Simulation summary

Q: What does r2SCAN+D3(BJ) give for Zn<sub>Hg</sub> in HgCd<sub>2</sub>MgSe<sub>4</sub> in I-42m (1 in 5)?
A: The calculated widest band gap in the vicinity of the Fermi level is 1.279 eV and the calculated HOMO-LUMO energy gap ΔE<sub>HL</sub> is 1.279 eV.

Task: estimate the HSE06 hybrid DFT result for a neutral H interstitial in KTaO3 in Pm-3m (40-atom cell).
Answer: calculated widest band gap in the vicinity of the Fermi level 3.469 eV and calculated HOMO-LUMO energy gap ΔE<sub>HL</sub> 0.000 eV
In experiments on undoped KTaO3 (perovskite, Pm-3m), the band gap is 3.6 eV.

Task: estimate the AM05 result for Cl<sub>O</sub> (site 4 of 8) in Zn<sub>3</sub>Cd<sub>2</sub>Mg<sub>3</sub>O<sub>8</sub> in Cm (1 in 16).
Answer: calculated widest band gap in the vicinity of the Fermi level 0.503 eV and calculated HOMO-LUMO energy gap ΔE<sub>HL</sub> 0.000 eV

Task: estimate the DSH result for Mo<sub>3</sub>WS<sub>6</sub>Te<sub>2</sub> in P3m1.
Answer: calculated widest band gap in the vicinity of the Fermi level 0.805 eV and calculated HOMO-LUMO energy gap ΔE<sub>HL</sub> 0.805 eV

Q: What does r2SCAN+SOC give for Si<sub>P</sub> in TiBaP<sub>2</sub>S<sub>8</sub> in P-3 (1 in 6)?
A: The calculated widest band gap in the vicinity of the Fermi level is 1.067 eV and the calculated HOMO-LUMO energy gap ΔE<sub>HL</sub> is 0.000 eV.

Q: What does r2SCAN meta-GGA give for Cl<sub>Se</sub> in a sheet of MoSSe (1 in 12)?
A: The calculated widest band gap in the vicinity of the Fermi level is 1.437 eV and the calculated HOMO-LUMO energy gap ΔE<sub>HL</sub> is 0.000 eV.

Q: What does HSE06 hybrid DFT give for Sn<sub>4</sub>CaSe<sub>5</sub> in Immm (remark: doubtful: the k-points may have missed a band edge, or a crossing of bands)?
A: The calculated widest band gap in the vicinity of the Fermi level is 0.548 eV and the calculated HOMO-LUMO energy gap ΔE<sub>HL</sub> is 0.548 eV.

Task: estimate the EV93 result for Co<sub>Si</sub> in elemental silicon (1 in 32).
Answer: calculated widest band gap in the vicinity of the Fermi level 0.224 eV and calculated HOMO-LUMO energy gap ΔE<sub>HL</sub> 0.000 eV
In experiments on undoped Si (Fd-3m), the band gap is 1.1 eV (bulk).

Q: What does DD-r2SCANH give for delafossite silver aluminium oxide in R-3m?
A: The calculated widest band gap in the vicinity of the Fermi level is 3.328 eV and the calculated HOMO-LUMO energy gap ΔE<sub>HL</sub> is 3.328 eV.
As measured, AgAlO2 (R-3m) has an optical gap of 3.6 eV (powder, diffuse reflectance).

Task: estimate the mBEEF result for Sn<sub>Sb</sub> in CdCaK<sub>2</sub>Sb<sub>2</sub> in P-4m2 (1 in 8) (remark: doubtful).
Answer: calculated widest band gap in the vicinity of the Fermi level 0.278 eV

Q: What does HSE06 hybrid DFT give for Sb<sub>C</sub> in Sc<sub>4</sub>C<sub>3</sub> in I-43d (1 in 12)?
A: The calculated widest band gap in the vicinity of the Fermi level is 0.756 eV and the calculated HOMO-LUMO energy gap ΔE<sub>HL</sub> is 0.000 eV.

Task: estimate the HISS result for neutral V<sub>Te</sub> (site 7 of 7) in Zn<sub>5</sub>HgCdTe<sub>7</sub> in R3m (42-atom cell).
Answer: calculated widest band gap in the vicinity of the Fermi level 1.637 eV and calculated HOMO-LUMO energy gap ΔE<sub>HL</sub> 1.637 eV